{"compound": "CaMg2N2", "space_group": "P-3m1", "method": "DFT-PBEsol", "lowest optical phonon at the zone centre (negative if imaginary) [cm⁻¹]": 184.4}
{"compound": "ordered Ta₀.₅Nb₀.₅W", "space_group": "Pmmm, #47", "method": "PET-MAD-S 1.6 (machine-learned potential)", "lowest optical phonon at the zone centre (negative if imaginary) [cm⁻¹]": 126.6}
{"compound": "ordered CdS₀.₅Se₀.₅", "space_group": "P3m1, #156", "method": "MACE-MPA-0 (machine-learned potential)", "lowest optical phonon at the zone centre (negative if imaginary) [cm⁻¹]": 37.26}
{"compound": "sphalerite-type CdSe", "system": "under biaxial strain of -1% in the (001) plane", "method": "MACE-MPA-0 (machine-learned potential)", "lowest optical phonon at the zone centre (negative if imaginary) [cm⁻¹]": 146.7}
{"compound": "Nb₂ZrMo₃N₆", "space_group": "P3m1, #156", "method": "PET-OMat-S (machine-learned potential)", "lowest optical phonon at the zone centre (negative if imaginary) [cm⁻¹]": 79.79}
{"compound": "Bi2O2S", "space_group": "I4/mmm", "method": "CHGNet 0.3.0 (machine-learned potential)", "lowest optical phonon at the zone centre (negative if imaginary) [cm⁻¹]": -80.33}
{"compound": "NbZrN₂", "space_group": "P4/mmm, #123", "system": "(001) biaxial strain, ε∥ = +3.6%, ε⊥ = 0", "method": "DFT-PBE", "lowest optical phonon at the zone centre (negative if imaginary) [cm⁻¹]": 120.0}
{"compound": "Ge9Si", "space_group": "I-4m2", "method": "Tersoff (force field)", "lowest optical phonon at the zone centre (negative if imaginary) [cm⁻¹]": 81.53}
{"compound": "HfZrGe2O8", "space_group": "I-4m2", "system": "-4.5% biaxial strain in the (001) plane", "method": "DFT-PBEsol", "lowest optical phonon at the zone centre (negative if imaginary) [cm⁻¹]": -86.95, "mean electronic relative permittivity": 4.428, "long-wavelength refractive index (mean over directions)": 2.104, "birefringence (extraordinary less ordinary index)": 0.079}
{"compound": "NiFeB", "space_group": "Amm2, #38", "method": "MACE-MPA-0 (machine-learned potential)", "lowest optical phonon at the zone centre (negative if imaginary) [cm⁻¹]": 113.5}
{"compound": "α-cristobalite SiO₂", "method": "DFT-PBEsol", "lowest optical phonon at the zone centre (negative if imaginary) [cm⁻¹]": 44.01, "mean electronic relative permittivity": 2.252, "experiment": "electronic permittivity = 2.21 (in the basal plane)"}
{"compound": "NiBaOSe", "space_group": "Cmcm, #63", "method": "PET-OMat-S (machine-learned potential)", "lowest optical phonon at the zone centre (negative if imaginary) [cm⁻¹]": 53.68}